According to r²SCAN+D3(BJ), PtSn2Nb2S10 (P-3m1) (at 2 GPa) has a volume of 19.8 Å³/atom.
At the HSE06 hybrid DFT level, ordered Al0.5Ga0.5 (R-3m) (-1% biaxial strain in the (0001) plane) (remark: doubtful: the k-mesh, or the interpolation on it, may be too coarse) shows a volume of 16.9 Å³/atom.
According to r2SCAN meta-GGA, ordered ZnSe0.125Te0.875 (Pmm2) (+3.6% shear strain between [100] and [001]) has a mean distance to the nearest neighbour of 2.592 Å, a shortest distance from Zn to its first shell of neighbours of 2.493 Å and a longest distance from Zn to its first shell of neighbours of 2.668 Å.
According to DFT-LDA, Ag3Hf (P4/nmm) has a density of states within about 0.2 eV of the Fermi level of 0.453 states/eV per atom.
At the r²SCAN+D3(BJ) level, CSe2 (P4_2/mnm) (remark: doubtful) shows a mean electron effective mass of 1.13 m_e.
According to DFT (PBEsol), CePtSi (P6_3/mmc) has a volume of 19.9 Å³/atom.
According to SevenNet-l3i5 (machine-learned potential), Fe3Ni3Pt2 (P-4m2) has a volume of 12.3 Å³/atom.
At the vdW-DF-cx level, Br2NbS (C2) shows a computed band gap of 0.89 eV.
At the HSE06 hybrid DFT level, AlNaSTe (I2_12_12_1) shows a mean electron effective mass of 0.27 m_e.
At the HSE06 hybrid DFT level, C12H14MnN4O14 (P-1) (at 0.5 GPa) shows a computed band gap of 0.77 eV.
At the DFT (PBEsol) level, Cr3Fe2O12 (P2_1/c) (on the lattice of Fe2Se3O12) shows a lowest optical phonon at the zone centre (negative if imaginary) of 55.81 cm⁻¹.
According to SOGGA, Cu4Ti3 (I4/mmm) (-0.75% uniaxial strain along [110]) has a density of states within about 0.2 eV of the Fermi level of 0.538 states/eV per atom, a spin polarisation near the Fermi level of 2.87 % and a largest spin moment on one atom of 0.250 μB. Measurements on unstrained Cu4Ti3 (I4/mmm) find an ordered moment of 0.17 μB (single crystal, for Ti, 5 K, single-crystal neutron diffraction).
At the HSE06 hybrid DFT level, Mn3STe2 (P3m1) shows a net magnetic moment of 2.50 μB/atom.
According to LDA (VWN), LiRhSe2 (P-3m1) (at 4 GPa) has a computed smallest direct gap of 0.553 eV.
According to GLLB-SC, Ta2Se5 (Pmmn) (-1% biaxial strain in the (001) plane) has a mean electron effective mass of 0.59 m_e.
At the PET-OMat-S (machine-learned potential) level, FeMn4Ni4Pt (P4mm) (remark: doubtful: it relaxed to a cell whose proportions differ from the given one's by over 8%) shows a volume of 12.7 Å³/atom.